{"compound": "cubic CmO2", "space_group": "Fm-3m", "system": "-1.5% biaxial strain in the (111) plane", "method": "PBEsol", "magnetic moment [Bohr magnetons per atom]": 2.00}
{"compound": "Nb2Mo5W5", "space_group": "P2/c", "system": "+1% biaxial strain in the (001) plane", "method": "PBEsol", "volume [Å³/atom]": 16.0}
{"compound": "AuCd-type IrMo", "method": "PBEsol", "transverse sound velocity v_t of the polycrystalline aggregate [km s⁻¹]": 3.425, "elastic-constant Debye temperature T_D [K]": 464.6}
{"compound": "tetragonal InNbRuSc", "space_group": "P4mm", "system": "-0.8% uniaxial strain along [100]", "method": "r2SCAN", "density of states within about 0.2 eV of the Fermi energy [states/eV per atom]": 0.756, "average v_F [10⁵ m/s]": 2.432, "E_strain [meV atom⁻¹]": 0.849, "axial stress under uniaxial loading (tensile positive) [GPa]": -1.678}
{"compound": "CaZrNb2O8", "space_group": "I-4m2", "method": "HSE06+BSE", "binding energy E_bind of the lowest momentum-direct exciton [eV]": 0.473, "reflectance (589 nm) [%]": 13.43, "index of refraction n for 589 nm light": 2.157}
{"compound": "trigonal Al2C2MoNb3", "space_group": "P3m1", "method": "vdW-DF-cx", "density of states within about 0.2 eV of the Fermi energy [states/eV per atom]": 0.392}
{"compound": "CdLaAu2Zn2", "space_group": "P-3m1", "system": "+0.75% uniaxial strain along [11-20]", "method": "HSE06", "density of states within about 0.2 eV of the Fermi energy [states/eV per atom]": 0.438, "E_strain [meV atom⁻¹]": 0.363, "axial stress under uniaxial loading (tensile positive) [GPa]": 0.698}
{"compound": "triclinic Ag2Ga2STe3", "space_group": "P1", "system": "P1 order with 58% unlike pairs", "method": "PBEsol", "ΔE vs. C2 order [meV atom⁻¹]": 46.12}
{"compound": "hexagonal InIr2Y", "space_group": "P6_3/mmc", "method": "r2SCAN", "density ρ [g/cm3]": 12.32, "average nearest-neighbor distance [Å]": 2.688, "lattice parameter a [Å]": 4.539, "c [Å]": 8.885, "average Ir-site bond length (11 nearest neighbors) [Å]": 2.958}
{"compound": "UGeSe", "space_group": "I4/mmm", "system": "+1.5% uniaxial strain along [001]", "method": "mBEEF", "density of states within about 0.2 eV of the Fermi energy [states/eV per atom]": 1.594, "degree of spin polarisation around E_F [%]": 87.10, "largest local magnetic moment (spin contribution) [Bohr magnetons]": 2.152, "experiment": "unstrained UGeSe (UGeTe type, I4/mmm): ordered moment 0.3 μB (for U)"}
{"compound": "orthorhombic AlGa2N2P", "space_group": "Imm2", "system": "-0.5% biaxial strain in the (010) plane", "method": "PBEsol", "strong-absorption onset (α = 10 μm⁻¹) [eV]": 2.939, "reflectance (589 nm) [%]": 25.98, "index of refraction n for 589 nm light": 3.068, "extinction coefficient κ (λ = 589 nm)": 0.173, "index of refraction n for 193 nm light": 2.459, "extinction coefficient κ (λ = 193 nm)": 2.193}
{"compound": "La4Os4AlGa", "space_group": "C2", "method": "r2SCAN", "density of states within about 0.2 eV of the Fermi energy [states/eV per atom]": 0.787}
{"compound": "Fe7Ni", "space_group": "Cmmm", "method": "PET-OMat-S (machine-learned potential)", "volume [Å³/atom]": 11.4}
{"compound": "KMnAs", "space_group": "P4/nmm", "method": "LDA", "remark": "not the ground state", "magnetic moment [Bohr magnetons per atom]": 0.58}
{"compound": "monoclinic HfO8Ti3", "space_group": "Cm", "system": "-1% biaxial strain in the (100) plane", "method": "PET-OMat-S+D3(BJ) (machine-learned potential)", "volume [Å³/atom]": 12.1}
{"compound": "cubic BaLaPt4", "space_group": "F-43m", "method": "MACE-MPA-0 (machine-learned potential)", "aggregate compressional wave velocity V_P [km s⁻¹]": 3.421, "transverse sound velocity v_t of the polycrystalline aggregate [km s⁻¹]": 1.606, "elastic-constant Debye temperature T_D [K]": 194.6}
{"compound": "rhombohedral Ga4Se3Te", "space_group": "R3m", "method": "r2SCAN+D3(BJ)", "volume [Å³/atom]": 26.0}
{"compound": "orthorhombic FeMn5", "space_group": "Amm2", "method": "MACE-MPA-0 (machine-learned potential)", "bulk modulus [GPa]": 232}
{"compound": "orthorhombic Al6Ni3Pt2Ti", "space_group": "Amm2", "method": "SevenNet-0 (machine-learned potential)", "remark": "doubtful: it relaxed to a cell whose proportions differ from the given one's by over 8%", "volume [Å³/atom]": 13.6}
{"compound": "trigonal MoNb2Se4Te2", "space_group": "P3m1", "method": "r2SCAN+rVV10", "magnetic moment [Bohr magnetons per atom]": 0.19}
{"compound": "tetragonal BaFLiTe", "space_group": "P4/nmm", "method": "HSE06", "theoretical electronic band gap [eV]": 3.38}
{"compound": "tetragonal CeNi2P2", "space_group": "I4/mmm", "system": "-1.6% biaxial strain in the (100) plane", "method": "HSE06", "remark": "doubtful: the average over energy may be far from the value at the Fermi level itself, and can even change the other way", "density of states within about 0.2 eV of the Fermi energy [states/eV per atom]": 0.254}
{"compound": "monoclinic Cl5HSi2", "space_group": "P2_1/c", "system": "+3.6% uniaxial strain along [001]", "method": "PBE0", "theoretical electronic band gap [eV]": 6.88}
{"compound": "monoclinic C20H28Br2O4", "space_group": "P2_1/c", "method": "optB88-vdW", "volume [Å³/atom]": 9.5, "experiment": "volume 9.72 Å³/atom (100 K, diffraction)"}